According to r2SCAN+rVV10, CrSiTe3 (R-3, #148) ([1-100] axis strained uniaxially by +0.8%) has a magnetic moment of 0.60 μB per atom. As measured, unstrained CrSiTe3 (layered van der Waals honeycomb, R-3) has a saturation moment per atom of 0.6 μB (single crystal, 2 K, isothermal magnetization).
According to r2SCAN meta-GGA, ordered Ga2S2Te0.5Se0.5 (Imm2, #44) has a bulk modulus of 31 GPa.
At the r2SCAN meta-GGA level, Cu3Al3Se4S2 (Cm, #8) shows an average bond length from Se to its 4 closest atoms of 2.432 Å and an average bond length from S to its 4 closest atoms of 2.292 Å.
At the r2SCAN+D3(BJ) level, Re3S5Te (Cm, #8) (remark: without LO-TO splitting) shows a highest-frequency Γ mode without LO–TO splitting of 401 1/cm.
According to DFT-LDA, wurtzite GaP (+1.5% (10-10) biaxial strain) has an energy relative to the unstrained structure of 5.332 meV per atom and a mean biaxial stress (tension positive) of 2.828 GPa.
According to DFT (PBEsol), TaNbGe (Fmmm, #69) ([001] axis strained uniaxially by +1%) has a calculated E_gap of 0.00 eV.
According to DFT (PBEsol), Zn3Cd2In2S8 (F222, #22) (-3.6% (001) biaxial strain) has a mean atomic volume of 21.8 Å³/atom.
According to DFT (PBEsol), Ba4PbO5 (I4) (+3% biaxial strain in the (001) plane) has a lowest ω_opt(Γ) (< 0 if imaginary) of -98.28 1/cm, a mean clamped-ion dielectric constant of 4.967, a long-wavelength index of refraction (isotropic average) of 2.229 and a birefringence (ne − no) of -0.019.
According to MS-PBEl, Si5C3 (I-42m, #121) ([001] axis strained uniaxially by +1.5%) has an energy relative to the unstrained structure of 2.081 meV per atom and a uniaxial stress (tension positive) of 3.631 GPa.
At the MACE-MPA-0+D3(BJ) (machine-learned potential) level, Sr2AsPS6 (R3, #146) shows a Hill shear modulus of 5.65 GPa, an E_Hill of 15.92 GPa, an elastic modulus C11 of 64.66 GPa, an elastic modulus C12 of 43.41 GPa, an elastic modulus C13 of 15.08 GPa and an elastic modulus C33 of 27.24 GPa.
At the HISS level, Zr3As (Pm-3n, #223) shows a mean atomic volume of 20.2 Å³/atom.
According to mBEEF, Ba2ZrPdO6 (Fm-3m, #225) has an orientationally averaged effective hole mass (harmonic average) of 2.889 m_0.
At the HSE06 hybrid DFT level, pyrite-type PbO2 (Pa-3, #205) shows a mean atomic volume of 12.6 Å³/atom. When PbO2 (P42/mnm) is measured, the volume is 13.87 Å³/atom (diffraction).
At the HSE06 hybrid DFT level, BaAg3In (I4mm, #107) shows a mean atomic volume of 26.9 Å³/atom.
According to vdW-DF3-opt2, ordered Cs0.5Rb0.5ZnP (P-3m1, #164) has a calculated E_gap of 0.56 eV.
At the PET-OMAD-S (machine-learned potential) level, ScVO4 (P2/c, #13) (under 6 GPa) shows a mean atomic volume of 9.7 Å³/atom. Experimentally, ScVO4 (I41/amd) at ambient pressure has a volume of 11.72 Å³/atom (diffraction).
According to DFT (PBEsol), Ga4Al2P5Sb (P3m1, #156) has a mean atomic volume of 21.5 Å³/atom.
According to HISS+SOC, NaAg4Cl5 (I4/mmm, #139) (+1.5% uniaxial deformation along [001], cell otherwise fixed) has a calculated E_gap of 3.31 eV.
According to HSE06 hybrid DFT, V3Ni2 (I4/mmm, #139) ([001] axis strained uniaxially by -1%) has a mean atomic volume of 11.8 Å³/atom.
At the PET-MAD-S 1.6 (machine-learned potential) level, Ti2NbCu6 (P6/mmm) shows a Hill shear modulus of 43.10 GPa, an E_Hill of 116.6 GPa, an elastic modulus C11 of 240.1 GPa, an elastic modulus C12 of 95.21 GPa, an elastic modulus C13 of 70.61 GPa and an elastic modulus C33 of 235.1 GPa.
According to r2SCAN meta-GGA, CuInGa4Te8 (P-42m) has a density of 5.606 g/cc, a mean nearest-neighbor separation of 2.643 Å, an a of 5.971 Å, a length of lattice vector c of 12.28 Å and a mean Te-site bond distance (CN = 3) of 2.672 Å.
According to HSEsol, HfZrMoN2 (R3m) has a mean atomic volume of 12.7 Å³/atom.
According to DFT (PBEsol), Hf2S (P6_3/mmc, #194) (+0.75% (0001) biaxial strain) has a mean atomic volume of 19.0 Å³/atom.
According to HSE06 hybrid DFT, Sc3AlN4 (Pm-3m) (+4.5% biaxial strain in the (001) plane, other dimensions held) has a calculated E_gap of 1.52 eV.
According to r2SCAN meta-GGA, Ge3Pb3C2 (Cm, #8) has a lowest ω_opt(Γ) (< 0 if imaginary) of 31.57 1/cm.
At the DFT (PBEsol) level, orthorhombic ZrMo2O8 (+2% uniaxial deformation along [010], cell otherwise fixed) shows a lowest ω_opt(Γ) (< 0 if imaginary) of 34.24 1/cm, a mean clamped-ion dielectric constant of 3.689 and a long-wavelength index of refraction (isotropic average) of 1.921.
According to DFT (PBEsol), Cs3KRb2Au3F3 (Cm) (remark: doubtful) has an orientationally averaged effective hole mass (harmonic average) of 1.046 m_0.
At the RS-DDH+SOC level, ordered PbHf0.5Ti0.5O3 (Imm2, #44) shows a calculated E_gap of 2.83 eV.
According to MACE-MPA-0 (machine-learned potential), Hf2PtNiGe2 (R3m, #160) (remark: without LO-TO splitting) has a highest-frequency Γ mode without LO–TO splitting of 224 1/cm.
According to r2SCAN meta-GGA, Pt4Sb (I4/m, #87) has a lowest ω_opt(Γ) (< 0 if imaginary) of 63.42 1/cm.
At the DFT (PBEsol) level, KInSi2O6 (C2/c) shows a calculated E_gap of 3.60 eV.
According to r2SCAN meta-GGA, GaAlS3 (R32) (remark: without LO-TO splitting) has a highest-frequency Γ mode without LO–TO splitting of 397 1/cm.